Simulation summary

rev-vdW-DF2 gives tetragonal V$_8$O in P4$_2$/mnm, #136 (remark: open d shells are described poorly without a U) a volume of 12.4 Å³/atom.
rev-vdW-DF2 predicts that MoI3 in P63/mcm (remark: has imaginary modes; open d shells are described poorly without a U) has a volume of 35.8 Å³/atom.
rev-vdW-DF2 predicts that η2-CuAl has a volume of 14.0 Å³/atom. When it is measured, the volume is 14.03 Å³/atom (diffraction).
rev-vdW-DF2 gives TaP in I41md a volume of 15.8 Å³/atom.
rev-vdW-DF2 gives Pt3Si in C2/m a volume of 15.0 Å³/atom.
rev-vdW-DF2 gives MnP-type CoP a volume of 11.4 Å³/atom. When CoP (Pnma) is measured, the volume is 11.66 Å³/atom (diffraction).
rev-vdW-DF2 predicts that triclinic V$_4$O$_7$ in P$\bar{1}$, #2 (remark: open d shells are described poorly without a U) has a volume of 10.0 Å³/atom. As measured, it has a volume of 9.82 Å³/atom (diffraction).
RPBE gives orthorhombic NiSi in Pnma, #62 (MnP-type structure) a volume of 12.5 Å³/atom. When it is measured, the volume is 12.15 Å³/atom (diffraction).
rev-vdW-DF2 predicts that ZrBr2 in R-3 (remark: has imaginary modes; open d shells are described poorly without a U) has a volume of 27.5 Å³/atom.
rev-vdW-DF2 gives orthorhombic NbZn$_{16}$ in Cmcm, #63 a volume of 14.9 Å³/atom.
rev-vdW-DF2 gives orthorhombic Sc$_3$P in Pnma, #62 a volume of 20.2 Å³/atom.
rev-vdW-DF2 predicts that rutile-type VF$_2$ (remark: has imaginary modes; open d shells are described poorly without a U) has a volume of 12.4 Å³/atom. In experiments on it, the volume is 12.44 Å³/atom (diffraction).